DFT results

InAuNi (space group P3m1) | GGA-PBE (remark: doubtful: it includes the strain energy of another functional's geometry) | ΔHf: 0.0 eV/atom
ScPb2PS6 (space group Fm-3m), at 8 GPa | optB86b-vdW | density of states within about 0.2 eV of the Fermi energy: 0.388 states/eV per atom
VW2NbS8 (space group Pmm2), -0.75% biaxial strain in the (010) plane | PBE+D3(BJ) | longest V bond length in the first coordination shell: 2.374 Å | out-of-plane strain ε⊥ for the (010) orientation: 0.183 %
rutile tin(IV) oxide, +1.5% biaxial (110) strain at constant perpendicular cell length | PET-MAD-S 1.6+D3(BJ) (machine-learned potential) | elastic strain energy: 9.004 meV/atom | mean biaxial stress (tension positive): 7.805 GPa
Sn3PbO4, sheet, -0.8% uniaxial strain in its plane, at right angles to a shortest lattice vector | rSCAN (remark: doubtful) | VBM depth below vacuum: 5.8 eV
Au3K3Sb2 (space group R-3m) | MACE-MPA-0 (machine-learned potential) | V/N: 32 A^3/atom; vs lab value: volume = 29.83 Å³/atom (diffraction)
MgSnN2 (space group P3m1) | DFT-LDA | V/N: 14 A^3/atom
MnCdSe2 (space group Cm) | revTPSS | effective mass of electrons: 0.18 m_0
AuCu3-type Tl3Y (space group Pm-3m) | r²SCAN | a: 4.733 Å | mass density: 10.99 g cm⁻³ | average nearest-neighbour interatomic distance: 3.347 Å; vs lab value: a = 4.68 Å (diffraction)
rutile zinc(II) fluoride | GGA-PBEsol | calculated smallest valence-to-conduction band gap at the same k-point: 3.384 eV; vs lab value: band gap = 7.0 eV
Cd3Y (space group Fm-3m) | r²SCAN | softest optical mode frequency at q = 0 (negative if unstable): 96.01 cm^-1
ordered Hg0.25Mg0.75S (space group Pm), external pressure of 4.5 GPa | GGA-PBEsol | hole effective mass (harmonic mean over directions): 0.567 m_0